Simulation summary

formula & space group & case & theory & remark & calculated bandgap energy [eV] & experimental value \\
\hline
strontium niobium oxide SrNb₂O₆ & C2/m & - & GGA-PBEsol & - & 3.6 & SrNb2O6 (P21/c): band gap 4.18 eV (powder, UV-vis diffuse reflectance absorption edge) \\
NaCl-type LaO & - & -1.5% biaxial strain in the (001) plane & HSE & - & 0.0 & unstrained LaO (NaCl type, Fm-3m): band gap 0 eV (metallic, no gap) \\
S₂Se₄Zr₃ & P3m1 & - & TASK & - & 1.1 & - \\
rutile-type O₂W & - & - & AM05 & - & 0.0 & - \\
strontium chromium niobium oxide Sr₂CrNbO₆ & C2/m & at 2 GPa & HSE & not the ground state & 3.3 & Sr2CrNbO6 (Fm-3m) at ambient pressure: band gap 2.36 eV (diffuse reflectance) \\
Na2AcYTe3S & Pm & - & HSE & - & 2.2 & - \\
intermetallic TaAl₃ & Pm-3m & - & GW (G₀W₀@PBEsol) & - & 0.0 & TaAl3 (I4/mmm): band gap 0 eV (metallic, no gap) \\
Ge2CN4 & Aea2 & - & RS-DDH & - & 6.1 & - \\
zirconium selenide ZrSe & P6₃/mmc & - & DFT-LDA & - & 0.0 & - \\
magnesium yttrium gallium silicide Mg₂Y₆Ga₃Si & I4mm & -0.8% biaxial strain in the (001) plane & HSE & - & 0.0 & - \\
GeSi₄ & I-4m2 & - & HISS & - & 1.3 & Si0.8Ge0.2 (alloy, amorphous): optical gap 1.62 eV (film, hydrogenated (a-Si1-xGex:H), glow discharge) \\
lead telluride PbTe & P6₃/mmc & +0.8% uniaxial strain along [11-20] & DFT-LDA & - & 0.0 & unstrained PbTe (rock salt, Fm-3m): band gap 0.19 eV (4 K, earlier experiment) \\
CaAuCuSi2 & F222 & - & mBEEF & - & 0.0 & - \\
intermetallic Ru₂Ga₃ & I4/mmm & +1.5% uniaxial strain along [100] & HISS & - & 0.0 & - \\
intermetallic Ti₃FeRh₂ & P4/mmm & on the lattice of Zr3FeRh2 & PBEsol+DMFT & - & 0.0 & - \\
intermetallic Ti₄ZrRh & P4/mmm & on the lattice of Hf4ZrRh & GGA-PBEsol & - & 0.0 & - \\